DFT results

Task: estimate the PBEsol+D3 result for wurtzite ZnSe in P63mc (remark: without LO-TO splitting).
Answer: highest phonon wavenumber at q = 0 (without LO–TO splitting) 239 cm-1
In the lab, ZnSe (zinc blende, F-43m) shows a highest zone-centre phonon of 205 cm⁻¹ (powder, 300 K, Raman scattering).